First-principles data

crystal, space group, method, remark, energy of formation [eV/atom], expt.
Cd3NCl2I, Pm, vdW-DF3-opt2, -, -0.55, -
Ti2NSb, P63/mmc, PBEsol, -, -1.20, -
scheelite strontium tungstate, #88, TM, -, -2.69, "formation enthalpy -1639 kJ/mol (298 K, Barin's thermochemical tables)"
rhombohedral Al4Bi2InP3, #160, HSE06, doubtful: it includes the strain energy of another functional's geometry, -0.29, -
VSnTaS6, P3m1, rVV10, -, -0.81, -
cubic BiCu3S4, #215, PET-OMAD-S (machine-learned potential), -, -0.25, -
hexagonal AgGeTi6, #187, LDA, doubtful: it includes the strain energy of another functional's geometry, -0.22, -
NaAlS2, P-3m1, PET-OMat-S (machine-learned potential), -, -1.18, -
tetragonal Co2Si2Y, #139, HSE06, doubtful: it includes the strain energy of another functional's geometry, -0.69, -
Cd2Zn3S2Se3, R3m, PET-OMAD-S (machine-learned potential), -, -0.65, -
LaScAu2O6, P2/m, rMS-RPBEl, doubtful: it includes the strain energy of another functional's geometry, -1.57, -
orthorhombic C4Mo2NbTi, #25, HSE06, -, -0.39, -
ScTiSi, P4/nmm, SCAN, doubtful: it includes the strain energy of another functional's geometry, -0.73, -
rhombohedral CdHg3SeTe3, #160, PET-MAD-S 1.6 (machine-learned potential), -, -0.32, -
tetragonal Ga2MoRh3, #123, r²SCAN, -, -0.53, -
B2 RuTi, #221, revTPSS, -, -0.77, formation enthalpy -154 kJ/mol (calorimetry)
tetragonal AuHfIn, #129, TM, -, -0.32, -
tetragonal Ag4CaMgSe8, #82, WC, doubtful: it includes the strain energy of another functional's geometry, -0.38, -
orthorhombic NbSi6VW, #42, PET-MAD-S 1.6 (machine-learned potential), -, -0.37, -
trigonal AuPdPtSn2, #156, PBEsol, -, -0.39, -
trigonal CaFr2I6Zn, #164, r2SCAN+SOC, -, -1.58, -
hexagonal OsY, #194, HSE06, -, -0.22, -
monoclinic S4Te3Y4, #12, r²SCAN, -, -2.01, -
Pd3In2Ge, P6/mmm, r²SCAN, -, -0.35, -
rhombohedral GeMgS3, #148, HSE06, -, -0.70, -
HgPbZn3S3Te2, Cm, PBEsol, -, -0.41, -
tetragonal CIrRh2Y, #123, PET-OMat-S (machine-learned potential), -, -0.46, -
monoclinic Mo5Ta3, #5, r²SCAN, -, -0.16, -
cubic AuBaPSr, #216, r²SCAN, -, -1.03, -
hexagonal Al2PdPtZr2, #187, PBEsol, -, -0.86, -
orthorhombic La2OTe2, #72, TM, -, -2.36, -
trigonal Cu2Ge2ScY, #156, PBEsol, -, -0.73, -